{"compound": "K2SrCdSb2", "space_group": "Pmc21, orthorhombic", "method": "DFT (r2SCAN)", "formation enthalpy [eV/atom]": -0.79}
{"compound": "Cd8S4Se3Te", "space_group": "Pm, monoclinic", "system": "+1% uniaxial strain along [001]", "method": "DFT-PBE", "energy relative to the unstrained structure [meV/atom]": 0.496, "uniaxial tensile stress (negative in compression) [GPa]": 0.561}
{"compound": "In2Fe2CSe", "space_group": "P4mm, tetragonal", "system": "+1.6% biaxial strain in the (001) plane", "method": "DFT-PBEsol", "density of electronic states g(E) within roughly 0.2 eV on either side of the Fermi level [states/eV per atom]": 0.546, "energy relative to the unstrained structure [meV/atom]": 5.713, "avg. in-plane stress (+ = tension) [GPa]": 3.248}
{"compound": "BaSrPb2O6", "space_group": "Fm-3m, cubic", "method": "DFT (LDA)", "remark": "doubtful", "longitudinal sound velocity vl (polycrystalline) [km/s]": 5.230, "aggregate shear-wave velocity VS [km/s]": 2.907, "Debye temperature derived from elastic moduli [K]": 391.2}
{"compound": "HgZn2S3", "space_group": "P3m1, trigonal", "method": "HSE06@PBE", "calculated energy gap [eV]": 1.31}
{"compound": "ordered Zr0.25Ti0.75O2", "space_group": "C222, orthorhombic", "method": "DFT-PBEsol", "remark": "doubtful", "harmonic mean of the directional hole effective masses [m_e]": 2.377}
{"compound": "ZrSiGe2", "space_group": "P-4m2", "method": "DFT-PBE", "mean atomic volume [Å^3/atom]": 25.5}
{"compound": "ZrTa6C7", "space_group": "R-3m, rhombohedral", "system": "+0.75% biaxial strain in the (0001) plane", "method": "PET-OMat-S (machine-learned potential)", "mean atomic volume [Å^3/atom]": 11.6}
{"compound": "BiVBr6", "system": "freestanding sheet, +1% uniaxial strain along a shortest lattice vector", "method": "hybrid DFT (HSE06)", "electron affinity χ [eV]": 5.12}
{"compound": "FeSn2 (iron distannide)", "space_group": "I4/mcm, tetragonal", "system": "no spin", "method": "WC", "remark": "doubtful: it includes the strain energy of another functional's geometry", "E − EFM (reference started ferromagnetic) [meV per Fe atom]": 183.0}
{"compound": "Mn2NiAuSb2", "space_group": "R3m", "system": "-0.5% biaxial strain in the (0001) plane", "method": "PET-OMat-S (machine-learned potential)", "energy relative to the unstrained structure [meV/atom]": 0.439, "avg. in-plane stress (+ = tension) [GPa]": -0.675}
{"compound": "CaPdCoP2", "space_group": "I-4m2, tetragonal", "method": "DFT-PBE", "density ρ [g/cm^3]": 5.696, "mean distance to the closest neighbouring atom [Å]": 2.469, "cell length a [Å]": 4.010, "unit cell dimension c [Å]": 9.698, "P-site bond length averaged over the 5 nearest neighbours [Å]": 2.361}
{"compound": "ordered Sn0.25Si0.75", "space_group": "P-4m2, tetragonal", "system": "on the lattice of GeSi3", "method": "PET-OMAD-S (machine-learned potential)", "lowest zone-center optical phonon frequency (negative if imaginary) [1/cm]": 21.28}
{"compound": "tetragonal SrTiO3", "space_group": "I4/mcm", "system": "-2.4% biaxial strain in the (001) plane", "method": "mBJ", "remark": "doubtful", "harmonic mean of the directional hole effective masses [m_e]": 1.907}
{"compound": "Nb3AsP2", "space_group": "Cm, monoclinic", "system": "Cm order with 50% unlike pairs", "method": "DFT-PBEsol", "calculated energy gap [eV]": 0.00}
{"compound": "MnSe (manganese monoselenide)", "space_group": "R-3m, rhombohedral", "system": "-2% biaxial strain in the (0001) plane", "method": "hybrid DFT (HSE06)", "maximum spin magnetic moment on a single atom [μ_B]": 4.429}
{"compound": "Ga3AlSb2As2", "space_group": "Cm", "method": "DFT-PBEsol", "density ρ [g/cm^3]": 5.100, "mean distance to the closest neighbouring atom [Å]": 2.504, "cell length a [Å]": 13.84, "b [Å]": 4.169, "unit cell dimension c [Å]": 7.214, "interaxial angle β in the conventional cell [deg]": 100.0}
{"compound": "HfTi2IrSi4", "space_group": "Pm", "system": "+1.2% biaxial strain in the (001) plane", "method": "SCAN", "density of electronic states g(E) within roughly 0.2 eV on either side of the Fermi level [states/eV per atom]": 0.455}
{"compound": "Ba2TiSnO6", "space_group": "P4/mmm, tetragonal", "method": "DFT (LDA)", "calculated smallest valence-to-conduction band gap at the same k-point [eV]": 1.825}
{"compound": "MgCdCu4O6", "space_group": "Cm, monoclinic", "method": "DFT-PBEsol", "density of electronic states g(E) within roughly 0.4 eV on either side of the Fermi level [states/eV per atom]": 0.848, "maximum spin magnetic moment on a single atom [μ_B]": 0.003}
{"compound": "SiO2", "space_group": "P213", "method": "DFT-PBEsol", "calculated energy gap [eV]": 5.67, "observed": "SiO2 (α-quartz, P3121): band gap 8.9 eV"}
{"compound": "NbMoN2", "space_group": "P-6m2, hexagonal", "system": "+1% biaxial strain in the (0001) plane", "method": "DFT-PBEsol", "strain along the (0001) plane normal [%]": -0.645}
{"compound": "KO3 (potassium ozonide)", "space_group": "I4/mcm, tetragonal", "method": "SevenNet-l3i5 (machine-learned potential)", "mean atomic volume [Å^3/atom]": 17.6, "observed": "volume 16.64 Å³/atom (253 K, diffraction)"}
{"compound": "ordered GaSe0.5S0.5", "system": "freestanding sheet, +1% biaxial strain in its plane", "method": "DFT (r2SCAN)", "remark": "doubtful", "E_vac − E_VBM [eV]": 6.15}